## AuGeAs2 (C2/m, monoclinic), +2% biaxial strain parallel to (100)
GGA-PBEsol results
density of states within about 0.2 eV of the Fermi energy: 0.314 states/eV per atom
average Fermi velocity: 9.041 10⁵ m/s
E_strained − E_unstrained: 8.248 meV/atom
mean biaxial stress (tension positive): 3.271 GPa

## Y2Ru2Zn intermetallic (Immm, orthorhombic), strained +2.4% in shear between [010] and [100]
PET-MAD-S 1.6 (machine-learned potential) results
remark: without LO-TO splitting
ω_max(Γ): 210 cm⁻¹

## AgBSe2 (I-42d)
r²SCAN results
atomic volume: 19 A^3/atom

## ordered In0.5Al0.25Ga0.25P0.25As0.75 (Cm, monoclinic)
GGA-PBEsol results
min. optical phonon freq. at Γ (imag. as negative): 64.57 cm⁻¹

## PtRh4Au4 intermetallic (I4/mmm, tetragonal)
HSE06 results
remark: doubtful
atomic volume: 16 A^3/atom

## Y3Ir2CuAl3 intermetallic (P-62m, hexagonal), cell parameters taken from Y3Ni2CuAl3
HSE06 results
calculated band gap: 0.0 eV

## Nb9Fe2Ru intermetallic (C2/m, monoclinic)
r2SCAN+SOC results
atomic volume: 16 A^3/atom

## RbK3SeSO6 (P3m1, trigonal)
GGA-PBEsol results
remark: doubtful: the cell and its end members may not have kept one structure
formation energy referenced to the P3m1 phases of K4SeSO6 and Rb4SeSO6: 20.31 meV/atom

## beryllium telluride BeTe (P42/mnm, tetragonal)
HSE06 results
calculated band gap: 2.7 eV
observed: BeTe (F-43m): band gap 2.8 eV

## SrCaNiGa intermetallic (R3m, rhombohedral)
r²SCAN results
ρ_0λ within the basal plane: 12.24 10⁻¹⁶ Ω m²
ρ_0λ along c: 19.58 10⁻¹⁶ Ω m²

## barium copper oxide Ba2CuO3 (Immm, orthorhombic), +1.5% biaxial strain parallel to (001)
OFR2 results
calculated band gap: 0.0 eV

## sphalerite-type CdSe
LDA results
atomic volume: 27 A^3/atom
observed: CdSe (P63mc): volume 28.05 Å³/atom (diffraction)